NiF2 in No. 65 by PBEsol (remark: doubtful: it relaxed to a cell whose proportions differ from the given one's by over 8%) → calculated widest gap near the Fermi level 1.095 eV, calculated gap between filled and empty levels 1.095 eV; vs observed: NiF2 (P42/mnm): band gap 9.0 eV
KSr2InBr6 in R3, neutral K-on-Sr antisite (site 2 of 2), 30-atom cell by HSE06 → calculated widest gap near the Fermi level 2.771 eV, calculated gap between filled and empty levels 0.836 eV, net spin moment of the cell 1 μB, largest spin moment on one atom 0.378 μB
In4Ga3P6As in No. 160, B_{Ga} center (site 1 of 3), 1 out of 9 by SOGGA11-X → calculated widest gap near the Fermi level 2.451 eV, calculated gap between filled and empty levels 2.451 eV
davemaoite (CaSiO3) in No. 221, Fe_{Ca} center, 1 out of 8 by HSE06 (remark: doubtful: the cell's symmetry or starting geometry may have kept it from a lower structure) → calculated widest gap near the Fermi level 3.890 eV, calculated gap between filled and empty levels 3.890 eV
MgZn7S5Se3 in No. 8, V_{Zn} (q = 0) center (site 1 of 7), supercell size: 32 atoms by HSE06 (remark: doubtful) → calculated widest gap near the Fermi level 2.041 eV, net spin moment of the cell 2 μB
GaAlPSb in No. 10 by HSE06 → calculated widest gap near the Fermi level 0.225 eV, calculated gap between filled and empty levels 0.225 eV
rutile GeO2, Mo_{Ge} center, 1 out of 16 by HSE06 (remark: doubtful) → calculated widest gap near the Fermi level 1.783 eV; vs observed: undoped GeO2 (rutile, P42/mnm): band gap 4.68 eV
GeI2 in R-3m, Te substituting for I (site 2 of 3), 16.7% Te by rev-vdW-DF2 → calculated widest gap near the Fermi level 1.103 eV, calculated gap between filled and empty levels 0.000 eV; vs observed: undoped GeI2 (P-3m1): band gap 2.59 eV (optical measurement)
RbAg3S2 in No. 12, P_{S} center (site 2 of 2), 1 out of 12 by HSE06 → calculated widest gap near the Fermi level 0.809 eV, calculated gap between filled and empty levels 0.000 eV
La5NO2S4 in No. 2, Ge_{N} center, 1 out of 4 by HSE06 → calculated widest gap near the Fermi level 0.925 eV, calculated gap between filled and empty levels 0.721 eV, net spin moment of the cell 1 μB, largest spin moment on one atom 0.375 μB
chalcopyrite CuBS2, Co_{Cu} center, 1 out of 8 by DD-PBE0 (remark: doubtful: the run may have ended in a false, metastable or unconverged electronic or spin state) → calculated widest gap near the Fermi level 1.040 eV, calculated gap between filled and empty levels 0.000 eV; vs observed: CuBS2 (I-42d): optical gap 3.61 eV (at an unstated temperature, by diffuse reflectance, on a powder)
Zn3Ga2Ge3N8 in P-4 by MVS → calculated widest gap near the Fermi level 2.130 eV, calculated gap between filled and empty levels 2.130 eV
MnBr2 in P63mc, neutral Br vacancy (site 2 of 2), 24-atom cell by HSE06 → calculated widest gap near the Fermi level 2.261 eV, calculated gap between filled and empty levels 1.385 eV, net spin moment of the cell 39 μB, largest spin moment on one atom 4.567 μB; vs observed: MnBr2 (P-3m1): band gap 4.4 eV (film, 1 layer, 1.7 K, scanning tunnelling spectroscopy)
Ti4Pt4GeSi3 in No. 160, V_{Si} (q = 0) center (site 1 of 3), supercell size: 36 atoms by r2SCANh (remark: doubtful) → calculated widest gap near the Fermi level 0.239 eV, calculated gap between filled and empty levels 0.000 eV
β-CuGaO2, Pb_{Ga} center, 1 out of 8 by r2SCAN → calculated widest gap near the Fermi level 0.681 eV, calculated gap between filled and empty levels 0.060 eV; vs observed: undoped CuGaO2 (Pna21): band gap 1.47 eV (powder, diffuse reflectance absorption edge)
Bi3InO6 in No. 148 by GW (G0W0 from r2SCAN) → calculated widest gap near the Fermi level 3.244 eV, calculated gap between filled and empty levels 3.244 eV
Sn3Si4Ge7 in Imm2 by HSE06 → calculated widest gap near the Fermi level 0.525 eV, calculated gap between filled and empty levels 0.525 eV
beta-GaS, Ca_{Ga} center, 1 out of 16 by LDA (remark: doubtful: the moment doesn't fit the electron count, so bands are partly filled on this k-mesh) → calculated widest gap near the Fermi level 0.414 eV, calculated gap between filled and empty levels 0.000 eV; vs observed: undoped GaS (P63/mmc): band gap 2.5 eV
LiZrNiIn in No. 216 by DD-r2SCANH → calculated widest gap near the Fermi level 0.885 eV, calculated gap between filled and empty levels 0.885 eV
LiZrRhSn in No. 216, Pd_{Rh} center, 1 out of 8 by AM05 → calculated widest gap near the Fermi level 1.198 eV, calculated gap between filled and empty levels 0.000 eV
FePO4 in No. 2 by PBEsol → calculated widest gap near the Fermi level 1.094 eV, calculated gap between filled and empty levels 1.094 eV
hexagonal LaBr3 by HSE06 → calculated widest gap near the Fermi level 4.638 eV, calculated gap between filled and empty levels 4.638 eV; vs observed: band gap 5.9 eV
MgZn2S2Se in No. 44, Sb_{Mg} center, 1 out of 9 by GW (G0W0 from r2SCAN) (remark: doubtful) → calculated widest gap near the Fermi level 1.136 eV
RbGaH2 in No. 62, Cs_{Rb} center, 1 out of 16 by DD-PBE0 → calculated widest gap near the Fermi level 2.529 eV, calculated gap between filled and empty levels 2.529 eV